cubic perovskite potassium magnesium fluoride, +0.5% biaxial strain in the (110) plane by PBE -> lowest zone-centre optic mode frequency (negative when imaginary) 138.7 cm^-1, average ε∞ 2.047, isotropically averaged refractive index n(λ → ∞) 1.431; vs observed: unstrained KMgF3 (Pm-3m): electronic permittivity = 1.85 (single crystal, infrared reflectivity at room temperature), refractive index = 1.404 (at 632.8 nm)
HfGeO4 [I41/a], -1.5% uniaxial strain along [100], other dimensions held by RPBE (remark: doubtful) -> electron band mass 0.72 m0
InP (indium phosphide), +2.4% uniaxial strain along [001] by PBEsol -> lowest zone-centre optic mode frequency (negative when imaginary) 291.9 cm^-1
orthorhombic titanium ruthenium iridium oxide (Ti₂RuIrO₈) [Cmm2], -2% uniaxial strain along [010] by PBE -> net magnetic moment μ 0.1 Bohr magnetons per atom
Si3C2Ge [Imm2] by r2SCAN -> DOS within ~0.2 eV of EF 0.126 states/eV per atom
monoclinic scandium manganese iron oxide (Sc₂Mn₂Fe₂O₉) [P2₁/c] by r2SCAN -> calculated Eg sampled on the k-grid (possibly larger than the full-zone gap, set to 0 when less than 0.1 eV) 0.84 eV
PbGe3Si2N8 [C2] by PBEsol -> D_calc 6.089 g/cm3, average nearest-neighbor distance 1.786 Å, unit-cell edge length a 9.595 Å, b-axis length 6.977 Å, lattice parameter c 6.721 Å, angle β between the conventional lattice vectors a and c 134.0 °
tetragonal titanium niobium oxide (TiNbO₄) [I4̄m2], +1.6% biaxial strain in the (001) plane, other dimensions held by PW91 -> net magnetic moment μ 0.1 Bohr magnetons per atom
hexagonal titanium niobium aluminum carbide (TiNbAlC) [P6̄m2] by PBEsol -> DOS within ~0.2 eV of EF 0.342 states/eV per atom
monoclinic HfSnSe₃Te [Cm], +2% biaxial strain in the (100) plane by PBE+D3(BJ) -> longest Hf–X distance (X = first-shell neighbor) 2.966 Å, relative change in the (100) interplanar spacing -2.180 %
cubic CuSe (copper(II) selenide) [F4̄3m] by LDA (VWN) -> calculated band gap 0.0 eV
tetragonal lead zirconium tin oxide (Pb₂ZrSnO₆) [P4mm] by PBEsol -> ΔHf -2.0 eV atom⁻¹
rhombohedral Cd₂SnSiO₆ [R3], on the lattice of Mg2SnSiO6 by HSE06 -> calculated band gap 4.3 eV
wurtzite CdTe [P63mc] by GW (G₀W₀@PBE) -> calculated band gap 1.5 eV; vs observed: CdTe (wurtzite, P63mc): band gap = 1.53 eV (nanostructure, micro-photoluminescence)
6H-silicon carbide, started as P63mc (form 2) by LDA (remark: doubtful: it includes the strain energy of another functional's geometry) -> ΔE relative to P6̄m2 -2105 meV atom⁻¹
monoclinic cobalt palladium telluride (Co₃PdTe₄) [P2/m] by LDA (remark: doubtful) -> calculated band gap 0.0 eV